Simulation summary

| formula | space group | system | lab value | theory | remark | result |
|---|---|---|---|---|---|---|
| (010) orthorhombic ZnGeN₂ surface | - | 9.6 Å film | bulk ZnGeN2 (Pna21): band gap 3.2 eV (powder, diffuse reflectance at room temperature) | HSE06 | - | theoretical smallest direct gap 2.916 eV |
| Ca₆S₅ | C2/m | N replacing S (site 3 of 3), 1 in 15 | - | HSE06 | doubtful: it includes the strain energy of another functional's geometry | substitution energy 3.15 eV |
| kesterite Cu₂ZnSnSe₄ | - | Ga replacing Cu (site 1 of 2), 1 in 8 | - | HSE06 | doubtful | substitution energy 1.41 eV |
| YTi2Al4 | I4/mmm | neutral Ti vacancy, 28-atom cell | - | r²SCAN | - | mean outward shift of the defect site's first shell of neighbours -0.011 Å; largest shift of a host atom 0.068 Å |
| (100) Zr₂Ta₃Ge₄ surface | P2₁/c | 13.0 Å film | - | r²SCAN | - | theoretical band gap 0.00 eV |
| SnGe₃O₈ | P2/m | N replacing O (site 3 of 4), 1 in 32 | - | r²SCAN | - | lattice constant a 4.495 Å; lattice constant b 2.963 Å; lattice constant c 9.029 Å; mean distance from the doped site to its 3 nearest neighbours 1.941 Å; change in volume per atom 0.491 % |
| SrPtCuAs₂ | P4/nmm | neutral interstitial Cu, 30-atom cell, from the pure elements | - | PBEsol | - | defect formation energy 1.80 eV |
| MgHgZnTe3 | Cm | (010) surface, 8.9 Å film | - | PBEsol | - | surface energy 0.27 J/m² |
| HfZr7V6Fe6W4 | R3m | - | - | r²SCAN | - | volume 16.3 Å³ per atom |
| MoFe2Al | Fm-3m | (110) surface, 4.1 Å film | - | PBEsol | not the ground state; doubtful | density of states within about 0.2 eV of the Fermi level 1.113 states/eV per atom; spin polarisation near the Fermi level -20.51 % |
| TaMn₂S₆ | C2/m | - | - | LDA | - | density of states within about 0.2 eV of the Fermi level 0.461 states/eV per atom; spin polarisation near the Fermi level -81.63 %; largest spin moment on one atom 2.513 μB |
| chalcopyrite-type ZnSiP₂ | - | Pt replacing Zn, 25% Pt | - | OFR2 | doubtful | net spin moment of the cell 0.001 μB |
| Rb₄TeSSe₄ | Cm | - | - | HSE06 | - | volume 35.9 Å³ per atom |
| Au₄Ag₃Al | P4/mmm | - | - | PET-OMat-S (machine-learned potential) | - | elastic constant C44 37.74 GPa; Poisson's ratio (Hill average) 0.408; longitudinal speed of sound in a polycrystal 3.201 km/s; transverse speed of sound in a polycrystal 1.261 km/s; elastic Debye temperature 163.9 K |
| Be₂Zn₂Te₃Se | Pm | - | - | PBEsol | - | bulk modulus 58 GPa |
| Y3ZnN | Cmcm | - | - | SevenNet-0 (machine-learned potential) | - | volume 21.5 Å³ per atom |
| BaH2At | Cm | - | - | OFR2 | - | theoretical widest gap near the Fermi level 3.044 eV; theoretical gap between filled and empty levels 3.044 eV |
| NaSe | P6₃/mmc | Cl replacing Se, 1 in 16 | - | r²SCAN+D4 | doubtful: it includes the strain energy of another functional's geometry | substitution energy -1.05 eV |
| AgAuB2O4 | C2 | - | - | HSE06+D3 | - | density 6.303 g/cm³; mean distance to the nearest neighbour 1.627 Å; lattice constant a 6.020 Å; lattice constant b 8.962 Å; lattice constant c 4.048 Å; β of the conventional cell 109.6 ° |
| Hf2Zr2MoWIr2 | P-4m2 | - | - | PBEsol+DMFT | - | largest lasting moment of a d shell in the paramagnet 0.195 μB; largest instantaneous moment of a d shell 1.690 μB; mass enhancement of the quasiparticles 1.042 |
| (101) NbRh surface | P4/mmm | 6.8 Å film | - | LDA | - | density of states within about 0.2 eV of the Fermi level 1.198 states/eV per atom |
| SrScCuTe₃ | Cmcm | - | - | r²SCAN | - | energy of formation -1.31 eV per atom |
| Sc₃In₂GaN₆ | Pm | - | - | LDA | - | theoretical widest gap near the Fermi level 0.839 eV; theoretical gap between filled and empty levels 0.839 eV |
| (010) Zn₂SnAs₃ surface | Cc | 12.2 Å film | - | HSE06 | - | work function 5.45 eV |